Computed values

| Crystal | Space group | Case | Theory | Remark | IP [eV] | observed |
|---|---|---|---|---|---|---|
| Cd₂SSe(100) surface | Pmn2₁, orthorhombic | t_film = 6.2 Å | HSE06@PBE | - | 6.50 | - |
| TiS3 | P21/m | sheet, 1 layer | rVV10 | - | 5.54 | - |
| Rb₃Bi | - | (0001) slab, thickness ~12 Å, Na replacing the outermost Rb atoms | WC | - | 3.07 | - |
| Ge3N4 | - | (0001) film, about 8 Å thick, with P for the outermost N | DFT-PBEsol | - | 5.77 | - |
| Ga₃As₂Sb(010) surface | Imm2, orthorhombic | t_film = 12.3 Å | DFT-PBEsol | - | 4.55 | - |
| PbCdTe₂ | R3m, rhombohedral | nanosheet, 2 ML | HSE06@PBE | doubtful: the k-mesh, or the interpolation on it, may be too coarse | 5.67 | - |
| Al₂CS(11-20) surface | R3m, rhombohedral | t_film = 6.9 Å | DFT-r2SCAN | - | 4.99 | - |
| delta-GaSe | P63mc | sheet, 2 layers | rev-vdW-DF2 | - | 5.67 | GaSe (P-6m2): ionisation energy 5.4 eV (ultraviolet photoemission in ultrahigh vacuum) |
| Ga2SeS | P-3m1 | sheet, 4 layers | HSE06@PBE | - | 6.01 | - |
| Sn2SSe | Pmn21 | (100) surface, 8.2 Å film | RPBE | - | 4.96 | - |
| ScAlN2 | P-6m2 | (11-20) surface, 7.0 Å film | DFT-PBE | - | 3.37 | - |
| GaAs | - | (10-10) slab, thickness ~10 Å, Sb replacing the outermost As atoms | DFT-PBE | - | 4.08 | - |
| WSeTe | P6₃mc, hexagonal | nanosheet, 2 ML | DFT (LDA) | doubtful | 5.55 | - |
| SrCa₄S₅(11-20) surface | R-3m, rhombohedral | t_film = 8.1 Å | DFT-PBEsol | - | 4.45 | - |
| galena (PbS) | Fm-3m | (110) surface, 8.3 Å film | DFT-PBE | - | 4.53 | PbS (Fm-3m): ionisation energy 5 eV (photoemission threshold) |
| HfTiNi₂Sn₂(110) surface | Pmn2₁, orthorhombic | t_film = 3.8 Å | DFT-r2SCAN | - | 4.33 | - |